Computed values

When BaSrHfZrO6 [F-43m] is calculated with SCAN, the electron effective mass is 0.50 m_e.
When vacancy-ordered double perovskite cesium hexabromopalladate(IV) is calculated with PET-MAD-S 1.6+D3(BJ) (machine-learned potential) (remark: without LO-TO splitting), the highest zone-center phonon is 252 cm-1. In experiments on it, the highest zone-centre phonon is 255 cm⁻¹ (powder, far-infrared ATR peak).
When MgS [P63mc] is calculated with DFT (PBEsol) (remark: without LO-TO splitting), the highest zone-center phonon is 394 cm-1. Experiment gives MgS (Fm-3m) a highest zone-centre phonon of 240 cm⁻¹ (infrared spectroscopy).
When PdNiSi2 [P21] is calculated with DFT (PBE), the volume is 13 Å³/atom.
When hexagonal Ga1 Gd1 Ge1 [P-6m2] is calculated with DFT (PBEsol), the magnetic moment is 2.4 μB/atom.
When NbWSe3Te [P3m1] is calculated with DFT-LDA, the calculated band gap is 0.0 eV.
We ran DFT (PBEsol) on trigonal C5 Pt1 Si5 Sn1 [P3m1] and found that its volume is 12 Å³/atom.
We ran PET-OMat-S (machine-learned potential) on monoclinic Co2 Fe3 [C2/m] (-1% (010) biaxial strain) and found that its volume is 11 Å³/atom.
When a freestanding sheet of Re1 S1 Se1 (at the lattice parameters of WSSe) is calculated with r2SCAN meta-GGA (remark: doubtful), the work function is 4.1 eV.
When monoclinic Al2 Ga1 In1 O6 [Cm] (-2% uniaxial strain parallel to [100]) is calculated with MACE-MPA-0 (machine-learned potential), the energy relative to the unstrained cell is 2.113 meV/atom and the uniaxial stress, positive in tension is -2.978 GPa.
We ran r2SCAN+rVV10+SOC on LiAsF6 [R-3] and found that its electron effective mass is 0.93 m_e.
We ran HSE06@PBE on monoclinic ordered Ge1.5Si1.5N4 [Cc] ((100)-plane biaxial strain: +2%, cell clamped out of plane) and found that its calculated band gap is 4.2 eV.